Computed values

According to vdW-DF-C09, InScO3 in Pm-3m has a calculated band gap of 0.0 eV.

At the PW91 level, tantalum pentoxide (Ta2O5) in Pmmn, No. 59 (-2.25% equibiaxial strain in (100)) shows a calculated band gap of 2.1 eV. In the lab, unstrained Ta2O5 (phase not stated) shows a band gap of 4.0 eV.

According to DFT (PBEsol), Cu1 Pb1 Te2 in P4/mmm, No. 123 has a calculated band gap of 0.0 eV.

According to optB88-vdW, PtBi2 in I4/mmm (+2% biaxial strain in the (001) plane, other dimensions held) has a calculated band gap of 0.0 eV. As measured, unstrained PtBi2 (phase not stated) has a band gap of 0 eV (a metal, no gap).

At the DFT (PBE) level, As6 Ga5 In1 in Cm, No. 8 shows a calculated band gap of 0.0 eV.

At the r2SCAN meta-GGA level, F6 Li1 Mg2 Na1 in Amm2, No. 38 (+2% equibiaxial strain in (100)) shows a calculated band gap of 7.9 eV.

At the DFT-LDA level, Al4 As1 P2 Sb1 in Pmm2, No. 25 (-3% equibiaxial strain in (010)) (remark: doubtful: the gap is so narrow that the bands may be crossed or inverted) shows a calculated band gap of 0.1 eV.

At the GW (G0W0@PBE) level, rhombohedral YOF in R-3m (started as C2/m) shows a calculated band gap of 7.1 eV. In experiments on it, the band gap is 7.2 eV (powder).

According to PBE0@PBE, a sheet of HfNBr (+1% biaxial strain in its plane) has a calculated band gap of 3.9 eV.

At the HSE03 level, a freestanding sheet of tungsten diselenide (WSe2) (strained +1% along both in-plane axes) shows a calculated band gap of 1.7 eV.

At the WC level, a freestanding sheet of Br1 I1 Ni1 (at the lattice parameters of NiClI) (remark: doubtful: so small a gap may close between the k-points) shows a calculated band gap of 0.1 eV.

According to r2SCAN meta-GGA, In4 N7 Y3 in C2/m, No. 12 has a calculated band gap of 1.6 eV.

According to optB88-vdW, Hg1 I2 N1 P1 in Amm2, No. 38 has a calculated band gap of 1.1 eV.

According to DFT (PBE), Li1 S2 Sc1 in P-6m2, No. 187 has a calculated band gap of 1.0 eV.

According to DFT (PBEsol), TiZr2SiO8 in I-4 (on the lattice of HfZr2SiO8) has a calculated band gap of 3.0 eV.

At the GW (G0W0@PBE) level, O5 Si1 W1 in Pm, No. 6 shows a calculated band gap of 4.3 eV.